When monoclinic INa2NiO6 in C2/c, monoclinic is calculated with r2SCAN+U, the volume is 12 Å³/atom. When orthorhombic InPtY in Pnma, orthorhombic (treated as non-magnetic) is calculated with r2SCAN, the volume is 22 Å³/atom. When monoclinic BFO4S in Cc, monoclinic is calculated with r2SCAN, the volume is 11 Å³/atom. We ran r2SCAN+rVV10 on trigonal Cl8S2Se4Ti5 in P3, trigonal and found that its volume is 26 Å³/atom. We ran r2SCAN+U on Cr2VO7 in P-1 and found that its volume is 13 Å³/atom. When cubic BaCsO6PaZr in F-43m, cubic is calculated with r2SCAN, the volume is 16 Å³/atom. We ran r2SCAN on 2H-AgFeO2 in P63/mmc and found that its volume is 12 Å³/atom. Measurements on AgFeO2 (R-3m) find a volume of 12.39 Å³/atom (diffraction). We ran r2SCAN+U on monoclinic Li2Ni3O8Ru in C2/m, monoclinic and found that its volume is 10 Å³/atom.